Simulation summary

triclinic Ag2CaF8Zn in P-1 by r2SCAN meta-GGA → largest on-site spin moment (sphere-integrated) 0.57 μB
tetragonal Al2FeNiPd2Ti2 in P-4m2 by r2SCAN meta-GGA → largest on-site spin moment (sphere-integrated) 2.03 μB
CoF2 in Pnma by r2SCAN+U → largest on-site spin moment (sphere-integrated) 2.63 μB, mean spin-splitting energy over the uppermost 1 eV of the occupied bands 0.005 eV, mean spin-splitting energy over the first 1 eV of the unoccupied bands 0.002 eV, energy of the lowest competing magnetic order relative to the lowest altermagnetic order 0.5 meV per magnetic atom; vs observed: CoF2 (rutile, P42/mnm): ordered moment = 2.57 μB (powder, for Co, neutron diffraction)
TiMnRu2 in Fm-3m by r2SCAN meta-GGA → largest on-site spin moment (sphere-integrated) 3.56 μB